Simulation summary

## ScBr2Cl [C2/m], (100) surface
r²SCAN+D4 results
ionization potential: 7.58 eV

## magnesium nickel oxide (Mg8Ni3O12) [P3112]
r²SCAN+U results
remark: the magnetic order is undecided
largest atomic moment: 1.63 μB
magnetisation: 0.21 T
lead of parallel spins over the best other order: 0.0 meV per magnetic atom

## InSn2Cl5 [I4/mcm]
r²SCAN+rVV10 results
energy of formation: -1.17 eV per atom

## Bi2GaO5 [Cmc21]
r²SCAN+rVV10 results
density: 8.48 g/cm³
cohesive energy: 4.20 eV/atom
states at Fermi level: 0.18 per eV per atom

## Cu2Ta4O11 [C2/c], no spin
r²SCAN+U results
calculated least direct gap: 2.34 eV

## Nb15Si4N21 [P-6m2]
DFT-r2SCAN results
energy of formation: -1.28 eV per atom

## TaDyON2 [Pna21]
r²SCAN with the gap of HSE06, with independent particles results
film's extinction coefficient k at 193 nm: 1.49
film's refractive index n at 193 nm: 2.42

## ThPa2Te2 [I4/mmm], (105) surface
r²SCAN+rVV10 results
surface energy: 1.01 J/m²

## CaGe(BO3)2 [R-3]
DFT-r2SCAN results
shear modulus: 75 GPa
Young's modulus: 192 GPa

## WC-type HfS
DFT-r2SCAN results
density: 10.22 g/cm³
cohesive energy: 6.39 eV/atom
states at Fermi level: 0.056 per eV per atom

## silver indium sulfide (AgIn5S8) [F-43m], temperature: 300
Boltzmann equation in r²SCAN results
mean lattice thermal conductivity at 300 K by the Boltzmann equation in r2SCAN: 2.29 W/(m K)
lattice thermal conductivity in its worst direction at 300 K by the Boltzmann equation in r2SCAN: 2.29 W/(m K)
ratio of the best direction's lattice thermal conductivity to the worst's at 300 K by the Boltzmann equation in r2SCAN: 1.00
mean width of the phonons, as a share of their frequency, at 300 K by the Boltzmann equation in r2SCAN: 3.11 %
share of the lattice thermal conductivity that is tunnelling between modes at 300 K by the Boltzmann equation in r2SCAN: 10.93 %
experimental value: AgIn5S8 (alloy, Fd-3m): thermal conductivity = 2.6 W/(m K) (300 K, absolute steady-state method)

## cadmium arsenide (Cd3As2) [P-4m2], no spin
DFT-r2SCAN results
density: 6.27 g/cm³
cohesive energy: 1.90 eV/atom
states at Fermi level: 0.077 per eV per atom
experimental value: Cd3As2 (tetragonal, I41/acd): density = 6.21 g/cm³

## LaSn6Ru3IrTe6 [R-3]
DD-RSH-CAM with spin-orbit coupling results
calculated excess of the least direct gap over the band gap by DD-RSH-CAM: 0.52 eV

## AlSi3C3N [P3m1], no spin
DFT-r2SCAN results
volume: 10.4 Å³ per atom

## GeS [Cmcm]
r²SCAN+D4 with independent particles and HSE06's gap, at long wavelengths results
long-wave birefringence by independent particles: 0.492
long-wave refractive index by independent particles: 2.83
experimental value: GeS (Pnma): refractive index = 3.48 (at 589 nm)

## Mg3GaN [Pm-3m], (210) surface
DFT-PBEsol results
surface energy: 1.16 J/m²

## bismuth indium selenide (BiInSe) [Pnma]
r²SCAN+rVV10 results
energy of formation: -0.45 eV per atom

## Nb3Ta5Al8Na16O40 [P1], (01-2) surface
DFT-r2SCAN results
surface energy: 1.25 J/m²

## BiNa3Sb2Se6 [P-1], (10-1) surface
DFT-r2SCAN results
surface energy: 0.26 J/m²

## Zr7NbW intermetallic [R3]
DFT-r2SCAN results
density: 7.75 g/cm³
energy above competing phases: 105 meV/atom
cohesive energy: 5.94 eV/atom
states at Fermi level: 0.95 per eV per atom

## magnesium niobium boride (MgNbB4) [Immm]
DFT-r2SCAN results
calculated band gap: 0.00 eV

## Au5Sn [R32]
the RPA on the rivals' mixture (on r²SCAN's orbitals) results
energy above the rivals' mixture by the RPA: -6 meV per atom

## Cu2AgPSe4 [I-42m]
HSE06+D3 results
net moment: 0.00 μB per atom

## barium strontium zinc phosphide (BaSrZn4P4) [P-3m1], carriers: electrons
PBEsol, with the gap widened to HSE06's results
electronic permittivity with the gap widened to HSE06's: 10.8
static permittivity with the gap widened to HSE06's: 20.9